Computed values

Q: What does phonons alone in PBEsol, at 300 K give for tetragonal Pd<sub>5</sub>SnP [P4/mmm]?
A: The 300 K mean free path of conduction electrons is 9.3 nm.

Task: estimate the r2SCAN+rVV10 result for tetragonal ZrNI [I-4m2].
Answer: lowest optical phonon frequency 23 cm^-1 and highest Γ-point phonon frequency including LO–TO splitting 645 cm^-1

Q: What does r²SCAN give for rhombohedral Pd<sub>3</sub>ZnSb<sub>8</sub> [R-3]?
A: The width of the hyperbolic energy window is 0.00 eV, the chroma is 2, the CIE L* is 83, the CIELAB a* is -1, the b* is -1 and the lowest of the three principal plasma energies is 3.84 eV.

Q: What does r2SCAN+rVV10 give for monoclinic CsAlSiS<sub>4</sub> [C2]?
A: The net magnetic moment μ is 0.00 μB/atom.

Q: What does r²SCAN give for rhombohedral LiZrS<sub>2</sub> [R-3m]?
A: The ρ<sub>calc</sub> is 3.81 g/cm3, the energy relative to competing phases is 16 meV atom⁻¹ and the Fermi-level density of states is 0.35 per eV per atom.

Q: What does PBEsol, harmonic give for rhombohedral NaGeBr<sub>3</sub> [R-3]?
A: The lowest non-acoustic phonon frequency at Γ using the PBEsol functional (negative values denote imaginary modes) is 40 cm^-1, the PBEsol maximum zone-center phonon frequency without the nonanalytic term is 191 cm^-1, the minimum phonon wavenumber over wave vectors that double the unit cell (DFT-PBEsol, negative when imaginary) is 18 cm^-1, the PBEsol frequency of the most unstable phonon mode (negative, or 0 if no mode is unstable) is 0 cm^-1, the ω<sub>max</sub> (PBEsol phonons) is 208 cm^-1 and the average phonon frequency (PBEsol) is 97 cm^-1.

Task: estimate the r²SCAN result for orthorhombic ScGe<sub>2</sub> [Cmcm].
Answer: net magnetic moment μ 0.00 μB/atom

Experiment gives CuTe (Pmmn) a volume of 21.37 Å³/atom (diffraction).
Task: estimate the r2SCAN+rVV10 result for rhombohedral CuTe [R-3m].
Answer: V/N 23.2 Å^3/atom